First-principles data

When TaPt<sub>3</sub>SSe<sub>7</sub> in P3m1, #156 is calculated with rev-vdW-DF2, the lattice constant a is 3.685 Å, the lattice constant c is 21.73 Å, the density is 8.780 g/cm³ and the mean distance to the nearest neighbour is 2.531 Å.
We ran RPBE on marcasite-type ruthenium diarsenide (+1.5% uniaxial strain along [010]) and found that its lowest optical phonon at the zone centre (negative if imaginary) is 123.5 cm⁻¹.
When HfZr6TiN8 in P2/m (+3% uniaxial strain along [010]) is calculated with DFT-PBEsol, the calculated band gap is 0.00 eV.
We ran DFT (LDA) on Rb<sub>2</sub>PdC<sub>2</sub> in P-3m1, #164 (on the lattice of K2PdC2) and found that its elastic constant C33 is 314.8 GPa, its elastic constant C44 is 8.17 GPa and its Poisson's ratio (Hill average) is 0.360.
When CsCl-type SiRu in Pm-3m, #221 is calculated with WC, the density of states within about 0.2 eV of the Fermi level is 0.146 states/eV per atom.
We ran HSE06@PBE on Ga8Te3Se3S2 in Cm (+3% uniaxial strain along [010]) and found that its calculated band gap is 1.01 eV.
When a sheet of ScSbSe<sub>2</sub>Te (+2% biaxial strain in its plane) is calculated with DFT-PBEsol (remark: doubtful), the electron affinity is 4.31 eV.
When Ni<sub>3</sub>Zn<sub>3</sub>Sn<sub>2</sub> in Pmm2, #25 is calculated with MACE-MPA-0 (machine-learned potential), the energy of formation is -0.06 eV/atom.
We ran DFT-PBE on Ti<sub>2</sub>NbCo<sub>2</sub>Al<sub>3</sub> in Pmm2, #25 (-2.4% uniaxial strain along [100]) and found that its net moment is 0.13 μB/atom.
When CoBi2Te4 in R-3m is calculated with DFT (LDA) (remark: doubtful), the volume is 27.5 Å³/atom.
When WSSe in P-6m2 is calculated with r²SCAN+D3(BJ), the volume is 19.2 Å³/atom.
We ran rev-vdW-DF2 on HfSe2 in P63/mmc (remark: doubtful) and found that its density of states within about 0.2 eV of the Fermi level is 0.142 states/eV per atom.
We ran HSE06@PBE on CuAu-type In<sub>0.5</sub>Ga<sub>0.5</sub>P and found that its calculated smallest direct gap is 1.484 eV. Experiment gives In0.5Ga0.5P (alloy, F-43m) a band gap of 1.9 eV (295 K).
We ran DFT-PBEsol on YAl<sub>2</sub>GaN<sub>4</sub> in I4/mmm, #139 and found that its density is 5.307 g/cm³, its mean distance to the nearest neighbour is 2.033 Å, its lattice constant a is 4.505 Å, its lattice constant c is 8.283 Å and its mean distance from the Al site to its 6 nearest neighbours is 2.195 Å.
When Pd3P2S8 in P-3m1 (-3% uniaxial strain along [1-100]) is calculated with GLLB-SC, the mean electron mass is 1.11 m_e.
We ran DFT-PBE on RbAuSe in Cmcm (+1.5% shear strain between [001] and [010]) and found that its calculated smallest direct gap is 1.892 eV.
When MoVS4 in P-6m2 is calculated with PBE+D3(BJ), the net moment is 0.12 μB/atom.
When AgCu<sub>3</sub>Ni<sub>2</sub>Sn<sub>2</sub> in Pmm2, #25 is calculated with DFT-PBEsol, the calculated band gap is 0.00 eV.
We ran vdW-DF-cx on LuTaO4 in P2/c and found that its calculated smallest direct gap is 4.237 eV.
When h-boron nitride (started as P63/mmc) is calculated with GFN1-xTB (tight binding), the energy relative to the Fmm2 structure is -0.460 meV/atom.
We ran DFT-PBE on PbAl2HfO6 in P4/mmm (remark: without LO-TO splitting) and found that its top optical phonon is 830 cm-1.
When cubic calcium difluoride (+1% biaxial strain in the (111) plane) is calculated with DFT-PBE, the volume is 14.3 Å³/atom. In the lab, unstrained CaF2 (Fm-3m) shows a volume of 13.59 Å³/atom (diffraction).
When SnSi<sub>5</sub>Ge<sub>6</sub> in Cm, #8 (+0.5% uniaxial strain along [010]) is calculated with rev-vdW-DF2, the mean electron mass is 0.28 m_e.
We ran HSE06@PBE on Pb<sub>2</sub>P<sub>2</sub>O<sub>7</sub> (lead diphosphate) in P2<sub>1</sub>/c, #14 (+3% biaxial strain in the (001) plane) and found that its calculated band gap is 5.19 eV.
We ran DFT-PBE on KBiHf2O6 in Amm2 and found that its mean electron mass is 1.09 m_e.
When ScGe<sub>2</sub>SbTe<sub>5</sub> in P3m1, #156 (+1% biaxial strain in the (0001) plane) is calculated with PBE0, the calculated smallest direct gap is 1.245 eV.
When Li<sub>2</sub>ZrTeO<sub>6</sub> in R3, #146 (+1.6% biaxial strain in the (0001) plane, other dimensions held) is calculated with SevenNet-0 (machine-learned potential), the energy relative to the unstrained cell is 4.631 meV/atom and the mean in-plane stress, positive in tension is 3.982 GPa.
When ordered Si<sub>0.5</sub>Ge<sub>0.25</sub>Sn<sub>0.25</sub> in Cm, #8 (+3.6% shear strain between [010] and [100]) is calculated with DFT-PBEsol, the density of states within about 0.4 eV of the Fermi level is 0.125 states/eV per atom, the energy relative to the unstrained cell is 3.163 meV/atom and the shear stress is 1.197 GPa.
We ran DFT-PBEsol on VCoSi4 in R-3m and found that its density is 4.504 g/cm³, its mean distance to the nearest neighbour is 2.313 Å, its lattice constant a is 3.590 Å, its lattice constant c is 22.02 Å and its mean distance from the V site to its 8 nearest neighbours is 2.553 Å.
We ran DFT-PBE on ψ-Au<sub>3</sub>In<sub>2</sub> (-1% biaxial strain in the (0001) plane) and found that its strain normal to the (0001) plane is 0.827 %.
We ran DFT-PBE on LaSiGeNbO<sub>8</sub> in I-4m2, #119 (remark: doubtful) and found that its mean electron mass is 2.59 m_e.
We ran PET-OMat-S (machine-learned potential) on Fe<sub>2</sub>CoMn in R3m, #160 and found that its lowest optical phonon at the zone centre (negative if imaginary) is 120.8 cm⁻¹.